Simulation summary

r2SCAN run on RhRbP (No. 129) finished: electrical resistivity of a square nanowire 8 nm wide at 300 K (r2SCAN) = 32.3 μΩ-cm
r²SCAN+rVV10, for the best-conducting or the mean polarisation run on Hg2InNbF6 (P-31m) finished: lowest plasmon energy (best-conducting or mean polarization) = 4.58 eV
DD-r²SCANH with spin-orbit coupling run on TeO2 (No. 43) finished: calculated band-gap energy = 5.10 eV [experimental value: TeO2 (P41212): band gap 3.58 eV (powder, 295 K, diffuse reflectance)]
r2SCAN run on K2CrO4 (Pnma) finished: crystallographic density D_x = 2.79 g/cm3, energy relative to competing phases = -171 meV atom⁻¹, atomization energy per atom = 4.51 eV per atom [experimental value: density 2.74 g/cm³ (tarapacaite, synthetic)]
r2SCAN run on RhCaKH6 (No. 216) finished: net magnetic moment μ = 0.00 μB/atom
r²SCAN+rVV10 run on BaLi2CsCl5 (No. 123) finished: formation energy = -2.47 eV per atom
r²SCAN+rVV10 run on Sr2NI (No. 164) finished: crystallographic density D_x = 4.95 g/cm3, atomization energy per atom = 3.84 eV per atom
r²SCAN+rVV10 run on TlSe (No. 166) finished: calculated band-gap energy = 0.00 eV [experimental value: TlSe (tetragonal, I4/mcm): band gap 0.75 eV]